Computed values

## B2 RuSi
SevenNet-l3i5 (machine-learned potential) results
K_0: 278 GPa

## HfSF2 (P4/mmm)
DFT-r2SCAN results
K_0: 103 GPa

## L12 MnPt3 (Pm-3m)
AM05 results
K_0: 255 GPa

## Na2AgI3 (P-3m1)
DFT-PBEsol results
K_0: 24 GPa

## ZrAg (P4/mmm)
DFT-r2SCAN results
K_0: 107 GPa

## ScGaO3 (R32)
DFT-PBE results
K_0: 184 GPa

## B1 CdO
PET-MAD-S 1.6 (machine-learned potential) results
K_0: 148 GPa
experimental value: bulk modulus = 140 GPa

## In4As3N (P-43m)
DFT-PBEsol results
remark: doubtful: differences from other cells or methods may come from unequal k-meshes, smearings or other settings
K_0: 67 GPa

## β-GaSe (P63/mmc)
PBE+D3(BJ) results
K_0: 32 GPa
experimental value: GaSe (P-6m2): bulk modulus = 28.6 GPa (the Reuss average, which is a lower bound, from measured elastic constants)

## SnTi2S6 (P-3m1)
PBE+D3(BJ) results
K_0: 41 GPa

## InGa5NAs5 (P3m1)
PET-OMAD-S (machine-learned potential) results
K_0: 68 GPa

## Cu (Fm-3m)
SevenNet-l3i5 (machine-learned potential) results
K_0: 155 GPa
experimental value: bulk modulus = 139 GPa (99.90% pure)

## zinc-blende InSb (F-43m)
DFT-PBE results
K_0: 37 GPa
experimental value: bulk modulus = 47 GPa (zincblende)

## Co2NiCu (Cm)
EAM (force field) results
K_0: 165 GPa

## Mg2Zn5S6Se (R3m)
SevenNet-l3i5 (machine-learned potential) results
K_0: 63 GPa

## CaMg2Bi2 (P-3m1)
r²SCAN+D4 results
K_0: 40 GPa
experimental value: bulk modulus = 37 GPa (synchrotron XRD in a diamond anvil cell)

## S (P3121)
DFT (LDA) results
K_0: 24 GPa
experimental value: S (Fddd): bulk modulus = 7.8 GPa (298 K)

## MnSnSe3 (R3)
MACE-MPA-0 (machine-learned potential) results
K_0: 32 GPa

## TiPN3 (Amm2)
PET-MAD-S 1.6 (machine-learned potential) results
K_0: 174 GPa

## L12 ScIr3 (Pm-3m)
DFT-r2SCAN results
K_0: 265 GPa

## TaMoIrAg (Pmm2)
PET-OMat-S (machine-learned potential) results
K_0: 218 GPa

## CdCl2 (R-3m)
optB88-vdW results
K_0: 24 GPa

## YScGaN3 (P3m1)
PET-MAD-S 1.6 (machine-learned potential) results
K_0: 187 GPa

## LiNbO3-type MgTiO3 (R3c)
rigid-ion Morse (force field) results
K_0: 195 GPa
experimental value: MgTiO3 (R-3): bulk modulus = 161 GPa (single crystal, high-pressure single-crystal X-ray diffraction)